Simulation summary

In5AlP4As2 [P3m1]; r²SCAN (remark: without LO-TO splitting); top zone-centre optical mode: 458 cm^-1
magnesium niobate (MgNb2O6) [#12]; r²SCAN (remark: without LO-TO splitting); top zone-centre optical mode: 871 cm^-1; vs experiment: MgNb2O6 (Pbcn): highest zone-centre phonon = 906.8 cm⁻¹ (powder, doped, Raman)
SnSi7 [#8], -0.8% biaxial strain in the (001) plane; GGA-PBEsol (remark: without LO-TO splitting); top zone-centre optical mode: 506 cm^-1
SrCa2Se3 [#164]; r²SCAN (remark: without LO-TO splitting); top zone-centre optical mode: 253 cm^-1
Al2Se2Te [I41md], -4.5% uniaxial strain along [100], other dimensions held; GGA-PBEsol (remark: without LO-TO splitting); top zone-centre optical mode: 436 cm^-1
FePtNi10 [C2/m], -2.4% uniaxial strain along [010], other dimensions held; SevenNet-0 (machine-learned potential) (remark: without LO-TO splitting); top zone-centre optical mode: 310 cm^-1
SrRu2O6 [P-31m]; r²SCAN (remark: without LO-TO splitting); top zone-centre optical mode: 668 cm^-1; vs experiment: highest zone-centre phonon = 632.5 cm⁻¹ (layered hexagonal, Ru honeycomb, powder, 300 K, polarized Raman)
LaSeO3H [#11], on the lattice of LaSeO3F; SevenNet-l3i5+D3(BJ) (machine-learned potential) (remark: without LO-TO splitting); top zone-centre optical mode: 1073 cm^-1
BaBiO2I [#107]; r²SCAN (remark: without LO-TO splitting); top zone-centre optical mode: 399 cm^-1
In2GeO [#166]; GGA-PBEsol (remark: without LO-TO splitting); top zone-centre optical mode: 546 cm^-1
LuTaO4 [P2/c]; BEEF-vdW (remark: without LO-TO splitting); top zone-centre optical mode: 791 cm^-1
CsVOBrCl3 [#1], -1% biaxial strain in the (100) plane; r²SCAN (remark: without LO-TO splitting); top zone-centre optical mode: 1063 cm^-1
Ti2Ru3Al [#123], +1.2% biaxial strain in the (001) plane; HSE06 (remark: without LO-TO splitting); top zone-centre optical mode: 381 cm^-1
TaAuAl [#107]; GGA-PBEsol (remark: without LO-TO splitting); top zone-centre optical mode: 316 cm^-1
Zr2CuH2 [#139]; r²SCAN (remark: without LO-TO splitting); top zone-centre optical mode: 1185 cm^-1
Ta3MoN4 [P-6m2]; PET-OMAD-S (machine-learned potential) (remark: without LO-TO splitting); top zone-centre optical mode: 590 cm^-1